Within PBEsol+D3, Al3GaP2As2 in Amm2 is found to have an atomic volume of 21.4 A^3/atom.
Ta4Ba5O15 in P-3m1 was studied in r2SCAN, where its atomic volume equals 14.4 A^3/atom. As measured, it has a volume of 14.29 Å³/atom (298 K, diffraction).
BaSnSO2 in P4/mmm was studied in SevenNet-l3i5 (machine-learned potential), where its atomic volume equals 18.5 A^3/atom.
Zr2AsN in P4/mmm was studied in PBEsol, where its atomic volume equals 16.1 A^3/atom.
Within SevenNet-l3i5 (machine-learned potential), niobium monoselenide in P-6m2 is found to have an atomic volume of 18.6 A^3/atom.
Ti3Rh6Sn2Ge in Immm was studied in HSE12, where its atomic volume equals 14.8 A^3/atom.
Zn2AgSc4Li in C2/m was studied in r2SCAN, where its atomic volume equals 19.4 A^3/atom.
Within r2SCAN, PbZnSeTe in P2/m is found to have an atomic volume of 26.4 A^3/atom.
Cu2V in P6/mmm was studied in r2SCAN, where its atomic volume equals 11.9 A^3/atom.
Within MACE-MPA-0+D3(BJ) (machine-learned potential), KAl2NbO6 in C2/c is found to have an atomic volume of 14.6 A^3/atom.
PtAuAgZn in P4mm was studied in PBEsol, where its atomic volume equals 15.4 A^3/atom.
Within HSE06, Sr2AsBr in I41/amd is found to have an atomic volume of 33.0 A^3/atom.